Li8Pb3 (R-3m): calculated and measured properties

### Volume
| source | value | notes |
|---|---|---|
| r2SCAN | 18.89 Å³/atom | calculated |
| r2SCAN+rVV10 | 18.64 Å³/atom | calculated |
| PBE | 19.19 Å³/atom | calculated |
| expt. | 19.03 Å³/atom | diffraction |
| expt. | 19.03 Å³/atom | diffraction |